First-principles data

KTaO3 [Pm-3m], +2% uniaxial strain along [111] / DD-r2SCANH / calculated band gap: 4.12 eV [experimental value: unstrained KTaO3 (Pm-3m): band gap 3.5 eV (powder, diffuse reflectance)]
Ba1 Hf1 La2 O6 [R3] / RS-DDH / calculated band gap: 6.10 eV
NiAg3 [Pm-3m] / HSE12s / calculated band gap: 0.00 eV
Ga2 Nb1 Ti1 [P4/mmm] / r2SCAN+D3(BJ) / calculated band gap: 0.00 eV
Ba2ScSbO6 [Fm-3m], +2.25% biaxial strain in the (001) plane, other dimensions held / HSE06 / calculated band gap: 4.86 eV [experimental value: unstrained Ba2ScSbO6 (Fm-3m): band gap 4.2 eV (powder, diffuse reflectance)]
WMoAl2 [Cmmm] / HSE06 / calculated band gap: 0.00 eV
H6 I1 Na1 [R-3m] / PBEsol / calculated band gap: 0.55 eV
L12 TaRh3, -3.6% uniaxial strain along [110] / HSE06 / calculated band gap: 0.00 eV
Ga1 N4 Sc3 [I4/mmm] / MS0 / calculated band gap: 1.13 eV
Ga1 La3 Mg2 [P-3m1] / HSE06 / calculated band gap: 0.00 eV
Ba2SrCaS4 [P2/m] / HSE06 / calculated band gap: 3.13 eV
Hf1 Sc2 Zn1 [P4/mmm] / rVV10 / calculated band gap: 0.00 eV